The (113) surface of Nb6CoGa3 in Amm2 was studied in DFT (r2SCAN), where its surface energy σ equals 2.26 J m-2.

NiCoFe2Sb8 in P-1 was studied in DFT (r2SCAN), where its crystal density equals 8.10 g/cm³, its E_hull (compound itself excluded from the hull) equals 68 meV per atom, its atomization energy per atom equals 3.29 eV/atom and its DOS at EF equals 0.20 per eV per atom.

Within DFT-PBEsol, the Zr5U4C9 (110) surface in I4/mmm is found to have a surface energy σ of 1.65 J m-2.

AlSi6C7H in P-3m1 was studied in r2SCAN+rVV10, where its net magnetic moment μ equals 0.00 μB/atom.

Pd9La8Se12 in I-42d was studied in DFT (r2SCAN), where its bulk elastic modulus equals 75 GPa.

AlLiC in Pnma was studied in DD-r2SCANH, where its calculated E_gap equals 2.04 eV.

Within hybrid DFT (HSE06), BAs (boron arsenide) in P-6m2 is found to have an E_f of -0.01 eV/atom.

Within HSE06 with spin-orbit coupling, Hf3Ni2S6 in P31m is found to have a difference between the direct and fundamental band gaps (HSE06+SOC) of 0.69 eV and a HSE06 band gap reduction due to spin-orbit coupling of 0.01 eV.

BiRb3O3 in P213 was studied in hybrid DFT (HSE06), where its volume per atom equals 25.0 Å^3/atom.

Within r2SCAN+rVV10, Zr2As in I4/mmm is found to have a net magnetic moment μ of 0.00 μB/atom.

In2SiF6 in P-3m1 was studied in DFT (r2SCAN), where its net magnetic moment μ equals 0.00 μB/atom.

Within r2SCAN+rVV10, Ca2N (dicalcium nitride) in R-3m is found to have a bulk elastic modulus of 37 GPa. Measurements on it find a bulk modulus of 45 GPa (synchrotron powder XRD in a diamond-anvil cell at room temperature).